Simulation summary

* In5GaTe2Se4 [Cm], 2D sheet, 1 ML: PBE+D3(BJ) (remark: doubtful) EA 4.5 eV
* TbYAl8 [Imm2]: GGA-PBEsol theoretical density 4.152 g/cc, mean nearest-neighbour distance 2.763 Å, lattice constant a 4.411 Å, lattice parameter b 6.176 Å, cell length c 13.61 Å, average distance d_avg from Tb to the 13 nearest atoms 3.073 Å
* Ga2Al3As5(11-20) [R3m], film thickness 8.1 Å: GGA-PBEsol (remark: doubtful: it includes the strain energy of another functional's geometry) surface energy 0.7 J/m²
* Ba4Zr2HfTiO12 [I4mm]: HSE computed VBM–CBM gap 4.1 eV
* Cu2HfP2(0001) [P-3m1], film thickness 12.1 Å: r²SCAN electronic density of states near the Fermi level (within about 0.2 eV) 0.139 states/eV per atom
* KFe2As2(101) [I4/mmm], film thickness 3.6 Å: GGA-PBEsol mean nearest-neighbour distance 2.513 Å, film thickness t from the outermost nuclear positions 2.661 Å, minimum atomic pair distance r_min 2.309 Å
* InSe [Pnnm], (010) surface, 5.5 Å film: PBE+D3(BJ) work function 4.5 eV; vs measured: InSe (R3m): work function = 4.5 eV ((001) face, XPS secondary-electron cutoff)
* GeSi3O8 [Pmmm], indium dopant on a silicon site (In_Si) (site 2 of 3), 1 in every 12 substituted: GGA-PBEsol lattice constant a 2.775 Å, lattice parameter b 6.104 Å, cell length c 6.062 Å, mean dopant-site bond length (CN = 6) 2.054 Å, per-atom volume change ΔV/V0 3.719 %
* baddeleyite-type TiO2 [P21/c], (100) surface, 14.1 Å film: HSEsol E_vac − E_VBM 8.7 eV; vs measured: TiO2 (phase not stated): ionisation energy = 7.3 eV
* TaGa2Al [I-4m2], (100) surface, 7.6 Å film: GGA-PBEsol electronic density of states near the Fermi level (within about 0.2 eV) 0.494 states/eV per atom
* bcc Fe(110) [Im-3m], film thickness 17.7 Å: GGA-PBEsol surface energy 2.9 J/m²; vs measured: Fe (Im-3m): mean surface energy = 2 J/m²
* NaBH4 [P42/nmc]: PBEsol+D3(BJ) average volume per atom 8 Å3/atom